Task: estimate the DFT (r2SCAN) result for CaHgO2 (space group R-3m).
Answer: average volume per atom 17.2 Å³ per atom

Task: estimate the r²SCANh result for Ba2ZnTeO6 (space group C2/m).
Answer: average volume per atom 14.0 Å³ per atom

Task: estimate the DFT (r2SCAN) result for Sc6Mg2N (space group Fm-3m).
Answer: average volume per atom 21.2 Å³ per atom

Q: What does DFT (r2SCAN) give for Cd2SnSiN4 (space group Pmn21)?
A: The average volume per atom is 13.6 Å³ per atom.

Q: What does r²SCAN+rVV10 give for Dy2GaSn (space group P2_1/m)?
A: The average volume per atom is 25.1 Å³ per atom.

Task: estimate the DFT (r2SCAN) result for Ga2Mg3Y (space group P6/mmm).
Answer: average volume per atom 21.7 Å³ per atom

Q: What does DFT (r2SCAN) give for PrSmTe3 (space group Pnma)?
A: The average volume per atom is 32.8 Å³ per atom.

Task: estimate the vdW-DF3-opt2 result for AsSc3Te2 (space group R-3m).
Answer: average volume per atom 23.2 Å³ per atom

Task: estimate the r²SCAN+rVV10 result for Tl6TeO12 (space group R-3).
Answer: average volume per atom 13.5 Å³ per atom
When it is measured, the volume is 13.32 Å³/atom (diffraction).

Q: What does hybrid DFT (HSE06) give for KLa2NbO6 (space group P2_1/c)?
A: The average volume per atom is 15.8 Å³ per atom.

Q: What does DFT (r2SCAN) give for Ga2SiSe (space group I-42d)?
A: The average volume per atom is 23.1 Å³ per atom.

Q: What does r²SCAN+rVV10 give for Ta8W (space group I4/mmm)?
A: The average volume per atom is 17.6 Å³ per atom.

Q: What does DFT (r2SCAN) give for GePt3Y (space group P4mm)?
A: The average volume per atom is 18.6 Å³ per atom.

Q: What does DFT (r2SCAN) give for Cr3SiTi2 (space group P6_3/mmc)?
A: The average volume per atom is 13.2 Å³ per atom.

Task: estimate the DFT (r2SCAN) result for AuPrSn (space group P6_3mc).
Answer: average volume per atom 25.5 Å³ per atom

Task: estimate the r²SCAN+U result for Zn3V2O8 (trizinc divanadate) (space group C2/m).
Answer: average volume per atom 11.0 Å³ per atom

Q: What does DFT (r2SCAN) give for Hf2N3Ti (space group P-3m1)?
A: The average volume per atom is 10.9 Å³ per atom.

Q: What does hybrid DFT (HSE06) give for CuGe4O12Y2 (space group P-1)?
A: The average volume per atom is 13.3 Å³ per atom.

Q: What does hybrid DFT (HSE06) give for orthorhombic distrontium germanide (space group Pnma)?
A: The average volume per atom is 33.9 Å³ per atom.
In the lab, it shows a volume of 33.67 Å³/atom (diffraction).

Q: What does r²SCAN+rVV10 give for CsMgP (space group P4/nmm)?
A: The average volume per atom is 28.4 Å³ per atom.

Task: estimate the DFT (r2SCAN) result for CoGeMn2 (space group Imm2).
Answer: average volume per atom 13.1 Å³ per atom